{"compound": "CaF2-type platinum dialuminide", "method": "MEAM (force field)", "remark": "without LO-TO splitting", "highest zone-center phonon frequency [cm-1]": 400}
{"compound": "ordered ZnS0.5Se0.5", "space_group": "P-4m2, #115", "system": "(001) plane strained biaxially by -3%", "method": "PET-OMAD-S+D3(BJ) (machine-learned potential)", "volume [Å³/atom]": 19.6}
{"compound": "NaYS2", "space_group": "R-3m", "system": "at 1 GPa", "method": "PET-OMAD-S (machine-learned potential)", "shear modulus (Hill average) [GPa]": 35.90, "Young's modulus (Hill average) [GPa]": 88.48, "elastic constant C11 [GPa]": 110.9, "elastic constant C12 [GPa]": 31.94, "elastic constant C13 [GPa]": 30.88, "elastic constant C33 [GPa]": 89.27}
{"compound": "Zn2BaP2", "space_group": "I4/mmm, #139", "method": "PBEsol", "lattice constant a [Å]": 3.965, "lattice constant c [Å]": 12.98, "density [g/cm³]": 5.369, "mean distance to the nearest neighbour [Å]": 2.631, "lab value": "a = 4.019, c = 13.228 Å (diffraction)"}
{"compound": "Si2GeC", "space_group": "P-4m2", "method": "PBEsol", "volume [Å³/atom]": 14.9}
{"compound": "B1 lithium bromide", "method": "PET-OMAD-S (machine-learned potential)", "shear modulus (Hill average) [GPa]": 19.05, "Young's modulus (Hill average) [GPa]": 47.11, "elastic constant C11 [GPa]": 53.90, "elastic constant C12 [GPa]": 17.79, "elastic constant C44 [GPa]": 19.74, "Poisson's ratio (Hill average)": 0.237, "lab value": "shear modulus 14.7 GPa (rock salt, 300 K, Hill average of single-crystal elastic constants, ultrasonic pulse), Young's modulus 37.67 GPa (NaCl structure, polycrystal, 298 K, Voigt-Reuss-Hill average of single-crystal constants, from single-crystal elastic constants), C11 39.4 GPa (rocksalt), C12 18.8 GPa (rock salt, single crystal), C44 19.02 GPa (B1, single crystal, 298 K, adiabatic), Poisson's ratio 0.255 (NaCl structure, polycrystal, 298 K, Voigt-Reuss-Hill average of single-crystal constants, from single-crystal elastic constants)"}
{"compound": "AlB2-type VB2", "space_group": "P6/mmm", "method": "PBE", "density of states within about 0.2 eV of the Fermi level [states/eV per atom]": 0.393, "mean Fermi velocity [10⁵ m/s]": 5.007}
{"compound": "alpha-MoB2", "space_group": "P6/mmm", "method": "PBE", "density of states within about 0.4 eV of the Fermi level [states/eV per atom]": 0.493}